Calculated properties

## MoCr$_{2}$Si$_{6}$(001) surface (#21), 12.9 Å film
DFT-LDA results
remark: doubtful
work function φ: 4.5 eV

## WGe(001) surface (#198), 7.5 Å film
DFT (r2SCAN) results
work function φ: 4.3 eV

## PtPdTe$_{4}$(010) surface (#14), 9.9 Å film
HSE03 results
work function φ: 4.6 eV

## Ti$_{4}$S$_{4}$TeSe$_{3}$, 2D slab
DFT-LDA results
remark: doubtful
work function φ: 5.5 eV

## B1 ZrN(001) surface, 9.2 Å film
DFT (PBEsol) results
work function φ: 2.0 eV
experiment: ZrN (Fm-3m): work function 3.9 eV

## Nb$_{2}$C, (10-10) slab, about 8 Å thick
DFT (PBEsol) results
work function φ: 3.3 eV

## VSe$_{2}$ (#164), 2D slab, 1 layer
PBE+D3(BJ) results
remark: not the ground state
work function φ: 5.0 eV
experiment: VSe2 (P-3m1): work function 5 eV (film, 1 layer, 300 K, synchrotron photoemission)

## WMo$_{3}$(010) surface (#65), 4.4 Å film
DFT (PBEsol) results
work function φ: 4.5 eV

## B1 CdSe(001) surface, 8.6 Å film
PW91 results
work function φ: 5.2 eV

## TaAsP, (100) slab, about 12 Å thick (on the ordered crystal's own axes), with Bi for the outermost As
DFT (PBEsol) results
work function φ: 4.5 eV

## cubic LaH$_{2}$(311) surface, 10.1 Å film
RPBE results
work function φ: 2.4 eV

## Cu$_{3}$Ni, (111) slab, about 8 Å thick, with Pt for the outermost Cu
DFT (PBEsol) results
work function φ: 5.7 eV

## SrAg$_{2}$(110) surface (#74), 6.0 Å film
DFT (r2SCAN) results
work function φ: 3.2 eV

## BaSrRuO4 (I4mm), (100) surface, 5.8 Å film
DFT (PBEsol) results
work function φ: 3.2 eV

## WMo, (100) slab, about 8 Å thick, with Nb for the outermost Mo
DFT (PBEsol) results
work function φ: 4.0 eV

## MoPt$_{2}$, (001) slab, about 12 Å thick, with Ag for the outermost Pt
DFT (PBEsol) results
work function φ: 4.7 eV

## Sc$_{2}$Ta$_{2}$GaAs(110) surface (#22), 6.8 Å film
DFT (r2SCAN) results
work function φ: 3.5 eV

## CrSi2-type TaGe$_{2}$(0001) surface, 6.7 Å film
DFT (r2SCAN) results
work function φ: 4.3 eV

## CrFeTe$_{2}$(010) surface (#44), 11.4 Å film
AM05 results
work function φ: 4.4 eV

## PdAu(11-20) surface (#187), 8.4 Å film
DFT (PBE) results
work function φ: 5.1 eV

## Pt$_{3}$Au$_{2}$Cu, (100) slab, about 9 Å thick (on the ordered crystal's own axes)
DFT (PBE) results
work function φ: 5.3 eV

## Co, (111) film, about 8 Å thick, with Fe for the outermost Co
RPBE results
work function φ: 4.9 eV

## Nb$_{2}$CS$_{2}$ (#166), 2D slab, 1 layer
r2SCAN+D3(BJ) results
remark: doubtful
work function φ: 5.7 eV

## ordered BiSbSe₀.₅S₀.₅Te₂, Pb substitutional on Sb (site 2 of 2) in a sheet, 1 in 4
PBEsol+D3 results
remark: doubtful
work function φ: 5.8 eV